Computed values

compound & symmetry & case & method & remark & average volume per atom [Å^3/atom] & observed \\
\hline
Fe₂NiW & #123 & - & PBEsol & - & 11.4 & - \\
Cr₆IrRh & #200 & -1% biaxial strain in the (001) plane & PET-OMat-S (machine-learned potential) & - & 12.3 & - \\
Al₃Cu₃Ru & #160 & - & PET-MAD-S 1.6 (machine-learned potential) & - & 13.5 & - \\
Pb₂SSe & #123 & - & r2SCAN+rVV10 & - & 27.6 & - \\
HoSCl & Pmmn & +1.5% uniaxial strain along [001] & SevenNet-0+D3(BJ) (machine-learned potential) & - & 25.8 & - \\
C₁₀H₁₀Cl₂CdN₆O₂ & #2 & at 2 GPa & PET-OMat-S+D3(BJ) (machine-learned potential) & - & 9.8 & - \\
Ga₄La₃Pd₄ & #71 & - & PET-OMAD-S (machine-learned potential) & doubtful: it relaxed to a cell whose proportions differ from the given one's by over 8% & 20.6 & - \\
MoReSe₈VW & #25 & - & vdW-DF & - & 22.9 & - \\
O3-CoNaO₂ & - & +1% uniaxial strain along [1-100] & PET-OMat-S (machine-learned potential) & - & 9.7 & - \\
Lu₂O₇TaY & #63 & +1.5% biaxial strain in the (001) plane & SevenNet-0 (machine-learned potential) & - & 13.2 & - \\
Ba₂O₆PbTi & #123 & - & r²SCAN & - & 14.2 & - \\
AlAs₃Ga₄Sb₂ & #44 & at 2 GPa & HSE06 & - & 24.4 & - \\
Ag₂IrMn₃ & #6 & -3% biaxial strain in the (001) plane & CHGNet 0.3.0 (machine-learned potential) & - & 15.1 & - \\
Hf₂Mg₂Mn & #139 & - & PBEsol & - & 19.4 & - \\
Al₂Cu₂IrRu & #42 & - & HSE06 & - & 13.5 & - \\
As₂Te₅ & #12 & - & rev-vdW-DF2 & - & 30.7 & - \\
Hf₃N₄ & #62 & - & HSE06 & - & 12.1 & Hf3N4 (I-43d): volume 10.75 Å³/atom (diffraction) \\
CSi & #115 & - & PET-OMAD-S (machine-learned potential) & - & 10.6 & CSi (R3m): volume 10.35 Å³/atom (diffraction) \\
C₃H₁₂GaN & #160 & at 2 GPa & LDA & - & 7.4 & C3H12GaN (R3m) at ambient pressure: volume 9.78 Å³/atom (150 K, diffraction) \\
SnGe3C6 & I-4m2 & - & MS1 & - & 11.4 & - \\
I & #139 & - & vdW-DF3-opt1 & - & 37.6 & I (Cmce): volume 41.15 Å³/atom (100 K, diffraction) \\
FeNi₄Pd₄ & #139 & - & PET-OMat-S (machine-learned potential) & - & 13.1 & - \\
orthorhombic BaSi₂ & - & - & r²SCAN & - & 29.5 & volume 29.03 Å³/atom (diffraction) \\
Hg₂Mg₃STe₄ & #160 & +2% uniaxial strain along [1-100] & HSE06 & - & 32.4 & - \\
Co₅FeLi₂ & #139 & -2.4% uniaxial strain along [100] & PBEsol & - & 10.7 & - \\
In2Ge2O7 & P43212 & - & r²SCAN & - & 12.1 & In2Ge2O7 (C2/m): volume 12.73 Å³/atom (300 K, diffraction) \\
Ti2WMoC4 & C2/m & - & HSE06 & - & 10.0 & - \\
BaGa₂GeO₆ & #148 & R-3 order with 67% unlike pairs & PBEsol & - & 13.8 & - \\
CoNb₂Zn & #123 & - & rMS-RPBEl & - & 14.8 & - \\
AuCuSn & #139 & - & PBEsol & - & 17.7 & - \\
HfSnPtTe6 & P3m1 & - & rev-vdW-DF2 & - & 29.2 & - \\
C₉H₃F₂NO₂S & #15 & - & r2SCAN+D3(BJ) & - & 11.6 & - \\